Simulation summary

According to r2SCAN+D4, a two-dimensional structure of monoclinic ordered Bi2S1.5Te1.5 (C2/m) (2 layers) has a computed direct band gap of 0.303 eV. In the lab, bulk Bi2S1.5Te1.5 (alloy, R-3m) shows a band gap of 0.2 eV (ARPES at 10-80 K).